When hafnium oxide (HfO<sub>2</sub>) [Pca2<sub>1</sub>] is calculated with r2SCAN meta-GGA, the thermal-expansion term (dE_g/dT)_TE at 300 K is -0.03 meV/K, the ΔE<sub>g</sub> from zero-point lattice expansion is -13 meV and the ΔE<sub>g</sub>(300 K) from thermal expansion (incl. zero-point) is -18 meV.

When rocksalt magnesium sulfide is calculated with r2SCAN meta-GGA, the slope of E<sub>g</sub>(T) at T = 300 K is -0.49 meV/K, the band gap ZPR is -215 meV, the vibrational correction to the energy gap at 300 K including zero-point motion is -294 meV, the ΔE<sub>g</sub> (0 K → 300 K) is -79 meV and the mean ε<sub>∞</sub> is 4.90. When it is measured, the electronic permittivity is 5.1 (rock salt).

When chalcopyrite copper gallium sulfide is calculated with r2SCAN meta-GGA, the thermal-expansion term (dE_g/dT)_TE at 300 K is -0.14 meV/K, the ΔE<sub>g</sub> from zero-point lattice expansion is -36 meV and the ΔE<sub>g</sub>(300 K) from thermal expansion (incl. zero-point) is -59 meV.

When β-iron disilicide is calculated with r2SCAN meta-GGA, the fixed-lattice el-ph contribution to dE_g/dT at 300 K is -0.30 meV/K, the explicit (electron-phonon) part of the zero-point shift of E<sub>g</sub> is -105 meV and the vibrational correction to the static bandgap at 300 K without lattice expansion is -153 meV.

When Hf<sub>3</sub>ZrO<sub>8</sub> [I-42m] is calculated with r2SCAN meta-GGA, the fixed-lattice el-ph contribution to dE_g/dT at 300 K is -0.55 meV/K, the explicit (electron-phonon) part of the zero-point shift of E<sub>g</sub> is -443 meV and the vibrational correction to the static bandgap at 300 K without lattice expansion is -530 meV.

We ran r2SCAN meta-GGA on Ag<sub>2</sub>MgSnS<sub>4</sub> [I-4] and found that its fixed-lattice el-ph contribution to dE_g/dT at 300 K is -0.28 meV/K, its explicit (electron-phonon) part of the zero-point shift of E<sub>g</sub> is -92 meV and its vibrational correction to the static bandgap at 300 K without lattice expansion is -135 meV.

We ran r2SCAN meta-GGA on luzonite-type InGa<sub>3</sub>As<sub>4</sub> and found that its fixed-lattice el-ph contribution to dE_g/dT at 300 K is -0.20 meV/K, its explicit (electron-phonon) part of the zero-point shift of E<sub>g</sub> is -29 meV and its vibrational correction to the static bandgap at 300 K without lattice expansion is -73 meV.

We ran r2SCAN meta-GGA on Mg<sub>2</sub>CdTe<sub>3</sub> [Cc] and found that its slope of E<sub>g</sub>(T) at T = 300 K is -0.78 meV/K, its band gap ZPR is -103 meV, its vibrational correction to the energy gap at 300 K including zero-point motion is -284 meV, its ΔE<sub>g</sub> (0 K → 300 K) is -181 meV and its mean ε<sub>∞</sub> is 5.60.

We ran r2SCAN meta-GGA on CuBeGaSe<sub>3</sub> [Cm] and found that its fixed-lattice el-ph contribution to dE_g/dT at 300 K is -0.27 meV/K, its explicit (electron-phonon) part of the zero-point shift of E<sub>g</sub> is -59 meV and its vibrational correction to the static bandgap at 300 K without lattice expansion is -114 meV.

We ran r2SCAN meta-GGA on YAl<sub>7</sub>N<sub>8</sub> [Cm] and found that its thermal-expansion term (dE_g/dT)_TE at 300 K is -0.07 meV/K, its ΔE<sub>g</sub> from zero-point lattice expansion is -51 meV and its ΔE<sub>g</sub>(300 K) from thermal expansion (incl. zero-point) is -58 meV.

We ran r2SCAN meta-GGA on schafarzikite-type MgSb<sub>2</sub>O<sub>4</sub> and found that its fixed-lattice el-ph contribution to dE_g/dT at 300 K is -0.51 meV/K, its explicit (electron-phonon) part of the zero-point shift of E<sub>g</sub> is -329 meV and its vibrational correction to the static bandgap at 300 K without lattice expansion is -414 meV.

We ran r2SCAN meta-GGA on BaSi<sub>2</sub>As<sub>2</sub> [P4<sub>2</sub>mc] and found that its fixed-lattice el-ph contribution to dE_g/dT at 300 K is -0.12 meV/K, its explicit (electron-phonon) part of the zero-point shift of E<sub>g</sub> is -40 meV and its vibrational correction to the static bandgap at 300 K without lattice expansion is -60 meV.

When K2NiF4-type strontium orthotitanate is calculated with r2SCAN meta-GGA, the slope of E<sub>g</sub>(T) at T = 300 K is -0.27 meV/K, the band gap ZPR is -450 meV, the vibrational correction to the energy gap at 300 K including zero-point motion is -477 meV, the ΔE<sub>g</sub> (0 K → 300 K) is -27 meV and the mean ε<sub>∞</sub> is 4.50. Experimentally, it has an electronic permittivity of 4.5 (powder, infrared reflectivity fit).

We ran r2SCAN meta-GGA on Zn<sub>2</sub>TeSe [P-4m2] and found that its thermal-expansion term (dE_g/dT)_TE at 300 K is -0.08 meV/K, its ΔE<sub>g</sub> from zero-point lattice expansion is -11 meV and its ΔE<sub>g</sub>(300 K) from thermal expansion (incl. zero-point) is -26 meV.

We ran r2SCAN meta-GGA on B1 calcium oxide and found that its thermal-expansion term (dE_g/dT)_TE at 300 K is 0.01 meV/K, its ΔE<sub>g</sub> from zero-point lattice expansion is 2 meV and its ΔE<sub>g</sub>(300 K) from thermal expansion (incl. zero-point) is 3 meV.

When α-silicon nitride is calculated with r2SCAN meta-GGA, the slope of E<sub>g</sub>(T) at T = 300 K is -0.40 meV/K, the band gap ZPR is -533 meV, the vibrational correction to the energy gap at 300 K including zero-point motion is -587 meV, the ΔE<sub>g</sub> (0 K → 300 K) is -54 meV and the mean ε<sub>∞</sub> is 4.00. When Si3N4 (amorphous) is measured, the electronic permittivity is 4.2.

When AgAuP<sub>3</sub> [C2/m] is calculated with r2SCAN meta-GGA (remark: By 300 K the gap moves by over half of itself, which is too much for a theory of second order), the slope of E<sub>g</sub>(T) at T = 300 K is 0.41 meV/K, the band gap ZPR is 19 meV, the vibrational correction to the energy gap at 300 K including zero-point motion is 124 meV, the ΔE<sub>g</sub> (0 K → 300 K) is 105 meV and the mean ε<sub>∞</sub> is 13.60.

When Mg<sub>3</sub>ZnO<sub>4</sub> [Cm] is calculated with r2SCAN meta-GGA, the fixed-lattice el-ph contribution to dE_g/dT at 300 K is -0.56 meV/K, the explicit (electron-phonon) part of the zero-point shift of E<sub>g</sub> is -427 meV and the vibrational correction to the static bandgap at 300 K without lattice expansion is -523 meV.

We ran r2SCAN meta-GGA on LiBiF4 [I41/a] and found that its thermal-expansion term (dE_g/dT)_TE at 300 K is -0.07 meV/K, its ΔE<sub>g</sub> from zero-point lattice expansion is -15 meV and its ΔE<sub>g</sub>(300 K) from thermal expansion (incl. zero-point) is -26 meV.

When HgP2 [Pna21] is calculated with r2SCAN meta-GGA, the slope of E<sub>g</sub>(T) at T = 300 K is -0.69 meV/K, the band gap ZPR is -104 meV, the vibrational correction to the energy gap at 300 K including zero-point motion is -251 meV, the ΔE<sub>g</sub> (0 K → 300 K) is -147 meV and the mean ε<sub>∞</sub> is 11.70.

We ran r2SCAN meta-GGA on AgInS2 [Pna21] and found that its fixed-lattice el-ph contribution to dE_g/dT at 300 K is -0.15 meV/K, its explicit (electron-phonon) part of the zero-point shift of E<sub>g</sub> is -72 meV and its vibrational correction to the static bandgap at 300 K without lattice expansion is -91 meV.

When AlSiP [R3m] is calculated with r2SCAN meta-GGA, the thermal-expansion term (dE_g/dT)_TE at 300 K is 0.01 meV/K, the ΔE<sub>g</sub> from zero-point lattice expansion is 5 meV and the ΔE<sub>g</sub>(300 K) from thermal expansion (incl. zero-point) is 6 meV.

When La3CuSnSe7 [P63] is calculated with r2SCAN meta-GGA, the thermal-expansion term (dE_g/dT)_TE at 300 K is 0.01 meV/K, the ΔE<sub>g</sub> from zero-point lattice expansion is 3 meV and the ΔE<sub>g</sub>(300 K) from thermal expansion (incl. zero-point) is 4 meV.

When InAl<sub>3</sub>P<sub>4</sub> [P-43m] is calculated with r2SCAN meta-GGA, the slope of E<sub>g</sub>(T) at T = 300 K is -0.35 meV/K, the band gap ZPR is -87 meV, the vibrational correction to the energy gap at 300 K including zero-point motion is -156 meV, the ΔE<sub>g</sub> (0 K → 300 K) is -69 meV and the mean ε<sub>∞</sub> is 7.80.

When SrTaSbO<sub>6</sub> [P-31c] is calculated with r2SCAN meta-GGA, the thermal-expansion term (dE_g/dT)_TE at 300 K is -0.05 meV/K, the ΔE<sub>g</sub> from zero-point lattice expansion is -30 meV and the ΔE<sub>g</sub>(300 K) from thermal expansion (incl. zero-point) is -36 meV.

We ran r2SCAN meta-GGA on CdO4S [No. 63] and found that its thermal-expansion term (dE_g/dT)_TE at 300 K is -0.12 meV/K, its ΔE<sub>g</sub> from zero-point lattice expansion is -36 meV and its ΔE<sub>g</sub>(300 K) from thermal expansion (incl. zero-point) is -58 meV.

When lithium hexafluorohafnate (Li<sub>2</sub>HfF<sub>6</sub>) [P-31m] is calculated with r2SCAN meta-GGA, the slope of E<sub>g</sub>(T) at T = 300 K is -2.17 meV/K, the band gap ZPR is -1407 meV, the vibrational correction to the energy gap at 300 K including zero-point motion is -1737 meV, the ΔE<sub>g</sub> (0 K → 300 K) is -330 meV and the mean ε<sub>∞</sub> is 2.20.

We ran r2SCAN meta-GGA on Cu<sub>2</sub>CdSiTe<sub>2</sub>Se<sub>2</sub> [Fmm2] and found that its slope of E<sub>g</sub>(T) at T = 300 K is -0.21 meV/K, its band gap ZPR is -40 meV, its vibrational correction to the energy gap at 300 K including zero-point motion is -82 meV, its ΔE<sub>g</sub> (0 K → 300 K) is -42 meV and its mean ε<sub>∞</sub> is 9.70.

When Cu<sub>2</sub>BeSnS<sub>4</sub> [I-42m] is calculated with r2SCAN meta-GGA, the slope of E<sub>g</sub>(T) at T = 300 K is -0.16 meV/K, the band gap ZPR is -73 meV, the vibrational correction to the energy gap at 300 K including zero-point motion is -92 meV, the ΔE<sub>g</sub> (0 K → 300 K) is -19 meV and the mean ε<sub>∞</sub> is 8.90.

We ran r2SCAN meta-GGA on BaCa2MgSi2O8 [P-3] and found that its slope of E<sub>g</sub>(T) at T = 300 K is -1.50 meV/K, its band gap ZPR is -764 meV, its vibrational correction to the energy gap at 300 K including zero-point motion is -1029 meV, its ΔE<sub>g</sub> (0 K → 300 K) is -265 meV and its mean ε<sub>∞</sub> is 3.10.

When zinc-blende CdTe [F-43m] is calculated with r2SCAN meta-GGA, the thermal-expansion term (dE_g/dT)_TE at 300 K is -0.06 meV/K, the ΔE<sub>g</sub> from zero-point lattice expansion is -10 meV and the ΔE<sub>g</sub>(300 K) from thermal expansion (incl. zero-point) is -21 meV.

We ran r2SCAN meta-GGA on wurtzite zinc oxide and found that its thermal-expansion term (dE_g/dT)_TE at 300 K is -0.02 meV/K, its ΔE<sub>g</sub> from zero-point lattice expansion is -11 meV and its ΔE<sub>g</sub>(300 K) from thermal expansion (incl. zero-point) is -13 meV.